| crystal | symmetry | case | measured | functional | remark | highest zone-center phonon frequency [cm-1] |
|---|---|---|---|---|---|---|
| Rb2CuNiCl6 | #164 | - | - | MACE-MPA-0 (machine-learned potential) | without LO-TO splitting | 260 |
| CdCu8 | #139 | - | - | SevenNet-l3i5 (machine-learned potential) | without LO-TO splitting | 226 |
| La3Mg4Tb | P4/mmm | - | - | SevenNet-l3i5 (machine-learned potential) | without LO-TO splitting | 172 |
| double perovskite Ba2UZnO6 | - | +1.5% (001) biaxial strain | unstrained Ba2UZnO6 (Fm-3m): highest zone-centre phonon 762 cm⁻¹ (powder, Raman) | r²SCAN | without LO-TO splitting | 736 |
| RbAlSe2O8 | #164 | - | - | GGA-PBEsol | without LO-TO splitting | 999 |
| CsUO3Br | #11 | - | - | GGA-PBEsol | without LO-TO splitting | 818 |
| MoTa3Co7Cu | P3m1 | - | - | PET-OMat-S (machine-learned potential) | without LO-TO splitting | 364 |
| Y2Pt3Pd3 | #47 | - | - | SevenNet-l3i5 (machine-learned potential) | without LO-TO splitting | 200 |